First-principles data

| Crystal | Space group | System | Functional | Remark | Result | observed |
|---|---|---|---|---|---|---|
| monoclinic lanthanum dicarbide (LaC2) | C2/c | - | PET-OMat-S (machine-learned potential) | - | cell volume per atom 17.2 Å^3/atom | LaC2 (I4/mmm): volume 16.95 Å³/atom (diffraction) |
| Ta2VO6 | P42/mnm | - | HSE06 | not the ground state | cell volume per atom 11.6 Å^3/atom | volume 11.05 Å³/atom (diffraction) |
| triclinic Au1 Cu2 Ge1 Te4 | P1 | - | SevenNet-0 (machine-learned potential) | - | cell volume per atom 28.2 Å^3/atom | - |
| Hf3V2In3 | Immm | - | r2SCAN | - | bulk modulus 120 GPa | - |
| Mo3Pd5 | Pmm2 | - | PET-OMat-S (machine-learned potential) | without LO-TO splitting | highest Γ-point phonon frequency 212 cm-1 | - |
| hexagonal Se6 Te2 V1 W3 | P-6m2 | - | HSE06+D3(BJ) | - | net magnetic moment μ 0.08 Bohr magnetons per atom | - |
| hexagonal B1 Ga1 N2 | P-6m2 | P = 1 GPa | PET-MAD-S 1.6+D3(BJ) (machine-learned potential) | - | cell volume per atom 12.2 Å^3/atom | - |
| tetragonal Al5 Pt1 Ti4 | P4/m | [001] axis strained uniaxially by +2.4% | EAM (force field) | doubtful: it relaxed to a cell whose proportions differ from the given one's by over 8% | strain-induced change in total energy 1.907 meV atom⁻¹; uniaxial stress (+ tensile, − compressive) 1.313 GPa | - |
| monoclinic magnesium cyanamide (MgCN2) | C2/m | - | revM11 | - | computed VBM–CBM gap 10.39 eV | - |
| rhombohedral Pb7 S3 Se3 Te1 | R3m | - | SevenNet-0 (machine-learned potential) | - | cell volume per atom 29.5 Å^3/atom | - |
| tetragonal Co3 Ni2 | P4/mmm | - | HSE06 | - | computed VBM–CBM gap 0.00 eV | - |
| tetragonal ordered Hf0.75Zr0.25O2 | P-4m2 | - | r2SCAN | - | cell volume per atom 11.0 Å^3/atom | - |
| C14H12F12I2N2 | P-1 | - | HISS | - | computed smallest direct gap 5.734 eV | - |
| K2NiF4-type Sr2VO4 | - | - | r2SCAN | - | net magnetic moment μ 0.14 Bohr magnetons per atom | - |
| Cs2YScSe4 | P-3m1 | on the lattice of Cs2YScS4 | r2SCAN | - | c33 122.6 GPa; c44 40.31 GPa; Voigt-Reuss-Hill Poisson ratio ν_VRH 0.291; polycrystalline longitudinal sound velocity 4.459 km s⁻¹; transverse sound velocity vt of the polycrystalline aggregate 2.420 km s⁻¹; Debye temperature from elastic wave velocities 266.1 K | - |
| Mn3AsCl2Br | Pm | -1.5% biaxial strain in the (010) plane | SevenNet-0 (machine-learned potential) | - | cell volume per atom 28.1 Å^3/atom | - |